DFT results

Q: What does rVV10 give for trigonal HfPtSSe₃ (P3m1, trigonal)?
A: The volume is 24 Å³/atom.

Q: What does r²SCAN give for pyrochlore Lu2V2O7 (Fd-3m) (remark: without LO-TO splitting)?
A: The top optical phonon is 730 cm-1.

Task: estimate the vdW-DF2 result for Cs2AuI (R-3m) (remark: without LO-TO splitting).
Answer: top optical phonon 66 cm-1

Q: What does r²SCAN give for trigonal Sc₂AlN₃ (scandium aluminum nitride) (P-3m1, trigonal) (+0.8% (0001) biaxial strain)?
A: The volume is 11 Å³/atom.

Q: What does r²SCAN give for YPdAl5 (P4/mmm)?
A: The phonon-limited resistivity at 300 K is 12 μΩ cm.

Q: What does LDA give for orthorhombic InGa₂P₂Sb (Imm2, orthorhombic) (-0.75% [010] uniaxial strain)?
A: The energy relative to the unstrained cell is 0.469 meV/atom and the uniaxial stress, positive in tension is -0.790 GPa.

Q: What does HSE03 give for tetragonal intermetallic Y₈Ru₂CoNi (P422, tetragonal)?
A: The volume is 24 Å³/atom.

Task: estimate the LDA result for trigonal AlAsSiSe (P3m1, trigonal).
Answer: theoretical band gap 0.5 eV

Q: What does WC give for rhombohedral MgCdSi₂S₆ (R3, rhombohedral) (remark: doubtful: it includes the strain energy of another functional's geometry)?
A: The energy of mixing from MgSiS3 and CdSiS3 in the R-3 structure is 2.502 meV/atom.

Task: estimate the r²SCAN result for triclinic Zr₃CuAu₂Ga₃Sn₃ (P-1, triclinic).
Answer: volume 19 Å³/atom

Q: What does optB86b-vdW give for rhombohedral BaTiO₃ (+0.75% [11-20] uniaxial strain)?
A: The theoretical band gap is 2.1 eV.
When BaTiO3 (P4mm) is measured, the band gap is 3.2 eV (undoped).

Task: estimate the r²SCAN result for monoclinic Rb₄HClBr₂ (P2/m, monoclinic) (same cell size and shape as K₄HClBr₂).
Answer: theoretical smallest direct gap 4.564 eV

Task: estimate the HSE06 result for KAgRbIrH6 (F-43m).
Answer: theoretical smallest direct gap 3.903 eV

Task: estimate the PET-OMAD-S (machine-learned potential) result for tetragonal Cu₂CdCl₄ (copper cadmium chloride) (P-42m, tetragonal).
Answer: energy of formation -0.7 eV/atom

Q: What does r2SCAN-L give for trigonal Ti₃C₂N (P-3m1, trigonal) (same cell size and shape as Zr₃C₂N)?
A: The theoretical band gap is 0.0 eV.

Task: estimate the GGA-PBEsol result for tetragonal CsNaHgS₂ (cesium sodium mercury sulfide) (I-4m2, tetragonal) (remark: without LO-TO splitting).
Answer: top optical phonon 276 cm-1

Task: estimate the optB88-vdW result for LuSc3In4 (I4/mmm).
Answer: density of states within about 0.2 eV of the Fermi level 0.913 states/eV per atom

Task: estimate the r2SCAN+D3(BJ)-ATM result for orthorhombic Sr₂Y₂AgAuSe₂Te₄ (Amm2, orthorhombic).
Answer: mean electronic relative permittivity 8.104 and long-wavelength refractive index (mean over directions) 2.847

Task: estimate the GGA-PBEsol result for Mg4NiRh (Cmmm).
Answer: lowest optical phonon at the zone centre (negative if imaginary) 129.4 cm⁻¹

Task: estimate the PET-OMat-S+D3(BJ) (machine-learned potential) result for monoclinic Pb₂Ca₂IBr₇ (Cm, monoclinic).
Answer: energy of formation -1.7 eV/atom

Q: What does MACE-MPA-0 (machine-learned potential) give for PbCdSe2 (R3m) (on the lattice of HgCdSe2)?
A: The lowest optical phonon at the zone centre (negative if imaginary) is -32.01 cm⁻¹.

Task: estimate the CAM-B3LYP+SOC result for rhombohedral Ga₃AlP₂Sb₂ (R3m, rhombohedral) (+2.4% [11-20] uniaxial strain, lateral dimensions fixed).
Answer: energy relative to the unstrained cell 6.015 meV/atom and uniaxial stress, positive in tension 3.177 GPa

Q: What does MACE-MPA-0+D3(BJ) (machine-learned potential) give for R-Nb₂O₅ (C2/m, monoclinic) (+1% [010] uniaxial strain)?
A: The volume is 15 Å³/atom.
In the lab, unstrained Nb2O5 (C2/m) shows a volume of 14.64 Å³/atom (diffraction).

Q: What does LAK give for orthorhombic intermetallic MgRuGa (Pmmm, orthorhombic)?
A: The density of states within about 0.2 eV of the Fermi level is 0.603 states/eV per atom and the mean Fermi velocity is 4.467 10⁵ m/s.

Task: estimate the GGA-PBEsol result for cubic intermetallic Ni₄In₅Sn₃ (P-43m, cubic).
Answer: bulk modulus 97 GPa

Q: What does MACE-MPA-0 (machine-learned potential) give for SrCd2O3 (Immm)?
A: The volume is 15 Å³/atom.

Q: What does revTPSS give for half-Heusler NbFeBi (F-43m)?
A: The volume is 18 Å³/atom.

Q: What does r²SCAN give for monoclinic Ca₂LaTaO₆ (calcium lanthanum tantalum oxide) (C2/m, monoclinic) ([100]–[010] shear strain: +3.38%) (remark: without LO-TO splitting)?
A: The top optical phonon is 775 cm-1.

Q: What does HSE06 give for RbInBr6 (P1) (remark: doubtful)?
A: The mean electron mass is 2.15 m_e.

Q: What does r2SCAN+D3(BJ) give for orthorhombic BrF₅ (Cmc2₁, orthorhombic) (remark: doubtful: two programs disagree under rVV10)?
A: The mean distance to the nearest neighbour is 1.769 Å.

Q: What does LDA give for cubic BN (-1% [111] uniaxial strain)?
A: The volume is 6 Å³/atom.
In the lab, unstrained BN (F-43m) shows a volume of 5.91 Å³/atom (diffraction).

Task: estimate the r²SCAN result for Rb2HfCl6 (P-3m1).
Answer: lowest optical phonon at the zone centre (negative if imaginary) 32.31 cm⁻¹, mean electronic relative permittivity 2.828, long-wavelength refractive index (mean over directions) 1.681 and birefringence (extraordinary less ordinary index) -0.021